DFT results

PdSb₃Zr₂ [P-4m2] ((001)-plane biaxial strain: -1.5%) was studied in PET-OMat-S (machine-learned potential), where its volume equals 22.3 Å³ per atom.

BaCdAu2Ag [F222] was studied in vdW-DF-cx, where its volume equals 24.0 Å³ per atom.

Within r2SCAN, KNa₂P [Pmmn] ((001)-plane biaxial strain: +1.5%) is found to have a volume of 28.3 Å³ per atom.

Within SG4, La₄Se₃Sn [I4/mmm] ([100] axis strained uniaxially by +0.8%) is found to have a volume of 29.1 Å³ per atom.

Br₃ClCsInRb₂ [Pm] ((001)-plane biaxial strain: -1.6%) was studied in r2SCAN, where its volume equals 40.5 Å³ per atom.

Within r2SCAN, TaPt3Zn2 [P4/mmm] is found to have a volume of 14.8 Å³ per atom.

HfSSe [P3m1] (pressurized to 2 GPa) was studied in optB88-vdW, where its volume equals 22.5 Å³ per atom.

Within r2SCAN, N₂Sc₃ [P-3m1] ((0001)-plane biaxial strain: +1%) is found to have a volume of 14.4 Å³ per atom.

YAgGe [P63mc] was studied in r2SCAN, where its volume equals 21.1 Å³ per atom.

Within r2SCAN, V2MoCr [Fm-3m] (+0.75% uniaxial strain along [110]) is found to have a volume of 13.3 Å³ per atom.

Br₃Te [Cm] (pressurized to 2 GPa) was studied in r2SCAN+D4, where its volume equals 30.7 Å³ per atom.

Within PET-MAD-S 1.6 (machine-learned potential), orthorhombic Ag₃Sn ([010] axis strained uniaxially by +0.75%) is found to have a volume of 18.9 Å³ per atom. Experiment gives unstrained Ag3Sn (Pmmn) a volume of 18.49 Å³/atom (diffraction).

8H-SiC [P63mc] was studied in r2SCAN, where its volume equals 10.3 Å³ per atom. When it is measured, the volume is 10.34 Å³/atom (8-layer polytype, diffraction).

Within PBEsol, Mo2SiGe [Cmmm] is found to have a volume of 14.7 Å³ per atom.

Within r2SCAN, AsMg₂P₃Si₂ [C2] is found to have a volume of 21.5 Å³ per atom.

Ge₂LaMnNi [F222] was studied in HISS (remark: doubtful), where its volume equals 18.6 Å³ per atom.

Within rev-vdW-DF2, GaS [R-3m] ([0001] axis strained uniaxially by -1.5%) is found to have a volume of 21.6 Å³ per atom. Experimentally, unstrained GaS (P63/mmc) has a volume of 21.57 Å³/atom (diffraction).

Ca4Cu3AuGa2 [Cm] was studied in r2SCAN, where its volume equals 21.1 Å³ per atom.

Within SCAN+rVV10, AsBaGe₂PRu₄Sr [Amm2] is found to have a volume of 19.4 Å³ per atom.

Within BEEF-vdW, L10 FePt [P4/mmm] is found to have a volume of 14.2 Å³ per atom. Measurements on it find a volume of 13.70 Å³/atom (diffraction).

Within WC, Ga2S2Te [I41md] (+3% uniaxial strain along [100]) is found to have a volume of 25.9 Å³ per atom.

Within PBEsol, MgO₆P₂ [C2/m] is found to have a volume of 11.5 Å³ per atom.

Within HISS, Cu3AsSe4 [I-42m] (+1.6% uniaxial strain along [001]) is found to have a volume of 21.5 Å³ per atom.

Within PBEsol, B2 CoGa is found to have a volume of 11.4 Å³ per atom. Measurements on CoGa (Pm-3m) find a volume of 11.92 Å³/atom (diffraction).

Within HSE06+D3, BrGaI₂ [P-1] (pressurized to 4 GPa) is found to have a volume of 31.3 Å³ per atom.

Within PET-OMat-S (machine-learned potential), NiSbTi [P6₃mc] is found to have a volume of 16.7 Å³ per atom. In the lab, NiSbTi (F-43m) shows a volume of 16.92 Å³/atom (diffraction).

CdSSeZn [Pmm2] ((001)-plane biaxial strain: -1.2%) was studied in MACE-MPA-0 (machine-learned potential), where its volume equals 24.6 Å³ per atom.

Within BEEF-vdW, 1T-Se₂V (remark: doubtful: it relaxed to a cell whose proportions differ from the given one's by over 8%) is found to have a volume of 21.8 Å³ per atom.

CaCdF₄ [I4₁/amd] was studied in PBEsol+D3(BJ), where its volume equals 13.0 Å³ per atom.

Within PBEsol+D3(BJ), CdAlAsSe [R3m] is found to have a volume of 24.4 Å³ per atom.

O₈Sc₃Y [Cm] ((010)-plane biaxial strain: +0.8%) was studied in r2SCAN, where its volume equals 11.2 Å³ per atom.

Within LDA, CuNiScZn [F-43m] is found to have a volume of 13.1 Å³ per atom.